hexagonal ScAuAl (P-62c) | DFT-r2SCAN | formation energy: -0.83 eV/atom
tetragonal CsAuI3 (I4/mmm) | DFT-r2SCAN | volume: 42.8 Å³/atom [experiment: volume = 41.49 Å³/atom (297 K, diffraction)]
monoclinic Ac2MgZrO6 (P21/c) | DFT-PBEsol | volume: 13.6 Å³/atom
hexagonal CsScO2 (P63/mmc) | DFT-HSE06 | volume: 16.0 Å³/atom
orthorhombic Rb3BP2 (Immm) | r2SCAN+rVV10 | formation energy: -0.52 eV/atom
monoclinic Bi2HgSe2Cl4 (C2/m) | DFT-HSE06 | calculated band gap: 2.81 eV
Ca3Rh2Ge3 (Cmcm) | PBEsol, from the Fermi surface | mean plasma frequency: 2.74 eV
RaBaN2H2 (I41md) | at 0 K, r2SCAN | largest clamped Pockels coefficient r: 13.35 pm/V | largest clamped n³r over the permittivity along the field: 6.19 pm/V | clamped n³r in the best direction: 126.4 pm/V
perovskite YGaO3 (Pnma) | DFT-r2SCAN | density: 6.25 g/cm³ | energy above competing phases: 31 meV/atom | cohesive energy: 6.10 eV/atom
orthorhombic NaGa2 (Imma) | DFT-PBEsol | density: 4.45 g/cm³ | states at Fermi level: 0.40 per eV per atom
orthorhombic KLi2Br3 (Cmc21) | DFT-r2SCAN | magnetic moment: 0.00 μB/atom
trigonal Y8O8TeS3 (P-3m1), temperature: 300 | Boltzmann equation in PET-MAD, on a structure that the potential relaxed and DFT didn't | share of the lattice thermal conductivity that is tunnelling between modes at 300 K by the Boltzmann equation in a learned potential: 2 % | share of the heat-carrying phonons' scattering that is by four-phonon collisions at 300 K by the Boltzmann equation in a learned potential: 3 % | free path beyond which half of the heat is carried at 300 K by the Boltzmann equation in a learned potential: 32.0 nm
monoclinic CuTe2I (P21/c) | r2SCAN+rVV10 | hole mass in the heaviest direction: 2.13 mₑ | holes' distance to the next band at their edge: 0.25 eV | electrons' least distance to the next band, among the states near their edge: 0.00 eV | holes' least distance to the next band, among the states near their edge: 0.00 eV | mean hole mass within the layers: 1.40 mₑ
orthorhombic KCuThTeS2 (Cmcm) | DFT-r2SCAN | electronic permittivity: 5.31 | lowest optical vibration at Γ: 30 cm⁻¹ | highest vibration at Γ, with the longitudinal shift: 287 cm⁻¹
rhombohedral SrCdGe2O6 (R3) | a calculation of effective masses (r2SCAN on HSE06's structure, without spin-orbit coupling) | hole mass in the lightest direction: 2.11 mₑ | hole mass in the heaviest direction: 10.18 mₑ | holes' distance to the next band at their edge: 0.28 eV | electrons' least distance to the next band, among the states near their edge: 3.95 eV | holes' least distance to the next band, among the states near their edge: 0.03 eV
Nb3Re3Si2C (P-62m) | DFT-r2SCAN | density: 12.07 g/cm³ | energy above competing phases: 178 meV/atom | cohesive energy: 6.90 eV/atom | states at Fermi level: 0.58 per eV per atom
Rb2SnCl6 (Fm-3m) | DFT-HSE06 | calculated least direct gap: 3.79 eV [experiment: optical gap = 4.42 eV (powder, diffuse reflectance)]
monoclinic PbSi5O12 (C2/m) | DFT-r2SCAN | density-of-states mass of the electrons: 0.51 mₑ | electron mass in the lightest direction: 0.38 mₑ | electron mass in the heaviest direction: 0.80 mₑ | electrons' distance to the next band at their edge: 2.32 eV | density-of-states mass of the holes: 1.48 mₑ | hole mass in the lightest direction: 1.18 mₑ
tetragonal SrAgO2 (P4/mmm) | DFT-r2SCAN | mean ε2 of the transitions between bands from 800 to 2500 nm: 0.1 | mean absorption of a small sphere in water from 700 to 1350 nm: 8.9 μm² per μm³ | mean absorption of a small sphere in water from 400 to 700 nm: 32.5 μm² per μm³
tetragonal CuAu2TaSe4 (P-42m) | DFT-PBE | magnetic moment: 0.00 μB/atom
tetragonal VFeCo (I4mm) | r2SCAN, from the Fermi surface | mean plasma frequency: 4.69 eV
orthorhombic Pb2InNb3O10 (Pmc21) | DFT-r2SCAN | electrons' least distance to the next band, among the states near their edge: 0.00 eV | holes' least distance to the next band, among the states near their edge: 0.67 eV | distance from the electrons' edge to the other spin's: 0.00 eV | distance from the holes' edge to the other spin's: 0.00 eV
tetragonal KAgO (I4/mmm) | DFT-r2SCAN | density: 4.11 g/cm³ | cohesive energy: 3.07 eV/atom [experiment: KAgO (tetragonal, I-4): density = 4.01 g/cm³ (directly measured density)]
orthorhombic Sr3ClF5 (Amm2) | DFT-r2SCAN | volume: 16.2 Å³/atom
CsNaV2O6 (C2/c) | DFT-r2SCAN | magnetic moment: 0.00 μB/atom
Mo4TcSiB2 (I4/mcm) | DFT-r2SCAN | density: 8.91 g/cm³ | energy above competing phases: 29 meV/atom | cohesive energy: 6.13 eV/atom | states at Fermi level: 0.68 per eV per atom
rhombohedral Mg3Ag12Cd3Al2 (R32) | DFT-r2SCAN | formation energy: -0.08 eV/atom
FeSi-type OsSi | DFT-r2SCAN | formation energy: -0.38 eV/atom [experiment: formation enthalpy = -0.338 eV/atom (298 K)]
hexagonal RbCl5 (P63/mmc) | DFT-HSE06 | calculated least direct gap: 2.77 eV
tetragonal SrPtSiN (P4/nmm) | DFT-r2SCAN | density: 7.91 g/cm³ | energy above competing phases: 56 meV/atom | cohesive energy: 5.39 eV/atom | states at Fermi level: 0.19 per eV per atom
trigonal Cs2HfF6 (P-3m1) | r2SCAN, of the electrons alone, at long wavelengths | birefringence: 0.025 | refractive index: 1.512
Li3Ni2 (I41/amd) | DFT-r2SCAN | density: 3.34 g/cm³ | cohesive energy: 2.48 eV/atom | states at Fermi level: 0.475 per eV per atom